DFT results

[PET-OMAD-S (machine-learned potential)] KLiTlAs (R3m), on the lattice of KLiTlSb: K0 = 11 GPa
[PET-OMat-S (machine-learned potential)] InGa6N4As3 (R3m): K0 = 88 GPa
[MACE-MPA-0 (machine-learned potential)] Sr2CaIrSe6 (P21/c): K0 = 34 GPa
[SevenNet-0 (machine-learned potential)] Ta3Ni (Pm-3n): K0 = 199 GPa
[DFT-PBEsol] InAl3BAs5 (R3m): K0 = 73 GPa
[DFT-PBEsol] BaGa2Se2Te2 (Cccm): K0 = 27 GPa
[DFT-HSE06] La2AlSi2 (Immm): K0 = 76 GPa
[DFT (LDA)] NbIrSi (F-43m), constrained to the NbIrGe lattice: K0 = 198 GPa
[DFT-HSE06] Lu4AlSiNO8 (P21/c): K0 = 153 GPa
[PET-OMat-S (machine-learned potential)] FeCo6Pt7 (C2/m): K0 = 137 GPa
[SevenNet-l3i5 (machine-learned potential)] Mn4Fe2PbGa (P-4m2) (remark: not the ground state; doubtful: it relaxed to a cell whose proportions differ from the given one's by over 8%): K0 = 95 GPa
[PET-OMat-S (machine-learned potential)] Mg2ZrTaN4 (Imma), Imma order with 62% unlike pairs: K0 = 220 GPa
[DFT-PBEsol] NbMnCoPt (Pmmm): K0 = 233 GPa
[EAM (force field)] CoPt4Fe3 (I4/mmm) (remark: not the ground state): K0 = 218 GPa
[MACE-MPA-0 (machine-learned potential)] Ti2Nb2CrN5 (R-3m), 43% unlike-species pairs, R-3m ordering: K0 = 273 GPa
[DFT-PBEsol] CaSnS2 (P4/nmm), initial symmetry P21/m: K0 = 60 GPa
[MACE-MPA-0+D3(BJ) (machine-learned potential)] Ge2TiSiO8 (Pmmm): K0 = 230 GPa
[DFT-PBEsol] CrPd5Cu2 (I4/mmm) (remark: not the ground state): K0 = 188 GPa
[DFT-PBEsol] LiLa2AuO2Te2 (P-4m2): K0 = 68 GPa
[DFT-r2SCAN] Ba3GeO5 (P-43m): K0 = 77 GPa
[SevenNet-l3i5 (machine-learned potential)] SrCu (P63/mmc): K0 = 27 GPa
[DFT-PBEsol] Sc3Ni2Hg (P4/mmm): K0 = 106 GPa
[SevenNet-l3i5 (machine-learned potential)] MnCu3 (Pm-3m) (remark: not the ground state): K0 = 130 GPa
[DFT-PBEsol] Ba4HgPb2 (R-3m): K0 = 23 GPa
[r2SCAN+rVV10] HfWS2Se2 (Cm): K0 = 42 GPa
[DFT-PBEsol] ZnInPSe (R3m): K0 = 65 GPa
[DFT (LDA)] PuSe (Pm-3m): K0 = 96 GPa [lab value: PuSe (Fm-3m): bulk modulus 98 GPa (high-pressure experiment)]
[r2SCAN+D3(BJ)] InSbS (C2/m): K0 = 19 GPa
[DFT-PBEsol] InTlCl6 (R-3): K0 = 25 GPa
[DFT-r2SCAN] Au3Ag4In2 (C2/m): K0 = 107 GPa
[DFT-r2SCAN] Pd3Au2Ga2 (C2/m): K0 = 120 GPa
[PET-OMat-S (machine-learned potential)] TiFe3Cd2 (P4/mmm): K0 = 88 GPa